Computed values

Q: What does MS-B86bl give for CoPtNi2Si4 in I4mm?
A: The average DOS within approximately ±0.2 eV of the Fermi level is 0.298 states/eV per atom.

Q: What does PBEsol give for BaZn2O3 in Immm, no. 71?
A: The lowest Γ-point phonon frequency excluding acoustic modes (imaginary reported as negative) is 85.67 1/cm, the average high-frequency dielectric constant is 4.862 and the long-wavelength index of refraction (isotropic average) is 2.205.

Task: estimate the r2SCAN result for Zr2CrHf2Mn in Cmcm.
Answer: mean atomic volume 18.6 A^3/atom

Task: estimate the PBEsol result for BaCr2O5 in Pmmn, no. 59.
Answer: net spin moment 0.00 μB per atom

Q: What does HSE06+D3 give for C20H14S2 in P21/c (at 1 GPa)?
A: The maximum first-shell bond length around carbon is 1.482 angstrom and the relative volume variation is -7.101 %.

Q: What does rev-vdW-DF2 give for Mo3PtS7Te in Pm, no. 6 (ε_[100] = +1.2%, uniaxial)?
A: The mean atomic volume is 19.9 A^3/atom.

Q: What does SevenNet-l3i5 (machine-learned potential) give for MoCoGe in Pnma (remark: without LO-TO splitting)?
A: The top zone-centre optical mode is 294 1/cm.

Q: What does revTPSS give for Y3Ir2AgIn3 in P-62m, no. 189 (pressurized to 2 GPa)?
A: The mean atomic volume is 20.9 A^3/atom.

Q: What does PBE0@PBE give for KAsHf2O6 in Amm2, no. 38 (pressurized to 6 GPa)?
A: The calculated minimum direct band gap is 6.093 eV.

Q: What does PBEsol give for CaIn2SiO6 in Cc, no. 9 (biaxially strained by -3.6% in the (001) plane, cell otherwise fixed)?
A: The calculated energy band gap is 2.45 eV.

Task: estimate the rev-vdW-DF2 result for Sb4SSe3Te2 in R3m (-2% biaxial strain in the (0001) plane).
Answer: harmonic mean of the directional hole effective masses 0.530 m₀, total energy per atom referenced to zero strain 6.103 meV atom⁻¹ and average in-plane stress (tensile positive) -1.742 GPa

Q: What does WC give for NaCl?
A: The calculated energy band gap is 5.07 eV.
In experiments on NaCl (Fm-3m), the band gap is 8.97 eV.

Task: estimate the vdW-DF3-opt2 result for ordered TaSi0.5Ge0.5 in Pmc21, no. 26.
Answer: average DOS within approximately ±0.2 eV of the Fermi level 0.729 states/eV per atom

Q: What does r2SCAN give for Sc4GaC2Sb in P-6m2, no. 187?
A: The mean atomic volume is 17.6 A^3/atom.

Q: What does PBEsol give for CuZrN2 in P3m1?
A: The elastic stiffness c13 is 115.3 GPa, the elastic stiffness c33 is 343.2 GPa, the elastic stiffness c44 is 45.28 GPa, the Poisson's ratio νH in the Hill approximation is 0.341, the polycrystalline longitudinal sound velocity is 6.723 km/s and the transverse sound velocity vt of the polycrystalline aggregate is 3.301 km/s.

Q: What does PET-OMAD-S (machine-learned potential) give for Sc2TeS in P4/mmm?
A: The mean atomic volume is 21.0 A^3/atom.

Q: What does PBEsol give for HgAsSb in P3m1, no. 156?
A: The Hill shear modulus is 18.21 GPa, the polycrystalline Young's modulus (Hill) is 47.93 GPa, the elastic stiffness c11 is 81.50 GPa, the elastic stiffness c12 is 21.54 GPa, the elastic stiffness c13 is 32.79 GPa and the elastic stiffness c33 is 55.83 GPa.

Task: estimate the vdW-DF-cx result for Ti2W2Co2NiPt in Cmmm, no. 65 ((001) biaxial strain, ε = -1%).
Answer: average DOS within approximately ±0.2 eV of the Fermi level 0.963 states/eV per atom

Task: estimate the HSE06+D3(BJ) result for C2H7N3O2 in P-1 (at 4 GPa).
Answer: mean atomic volume 6.9 A^3/atom
As measured, C2H7N3O2 (P-1) at ambient pressure has a volume of 7.98 Å³/atom (293 K, diffraction).

Q: What does HSE06 give for V2PdNi3 in P4/mmm, no. 123?
A: The formation energy from the elements is -0.04 eV atom⁻¹.

Q: What does CHGNet 0.3.0 (machine-learned potential) give for chalcopyrite AgInTe2 ((100) biaxial strain, ε = +0.5%)?
A: The mean atomic volume is 35.2 A^3/atom.
In experiments on unstrained AgInTe2 (I-42d), the volume is 33.02 Å³/atom (diffraction).

Q: What does BEEF-vdW give for Ir3Co4 in Imm2 (remark: not the ground state)?
A: The average DOS within approximately ±0.2 eV of the Fermi level is 1.351 states/eV per atom, the DOS spin polarization near EF is -21.12 % and the maximum site-projected spin moment is 1.710 μ_B.

Q: What does HSE06+D3(BJ) give for Sn3S2Se2Te2 in P3m1, no. 156 (ordered P3m1 structure with 33% unlike-atom pairs)?
A: The calculated energy band gap is 0.00 eV.

Task: estimate the rev-vdW-DF2 result for BClBrI in P21/m (+0.5% biaxial strain in the (010) plane).
Answer: mean atomic volume 32.1 A^3/atom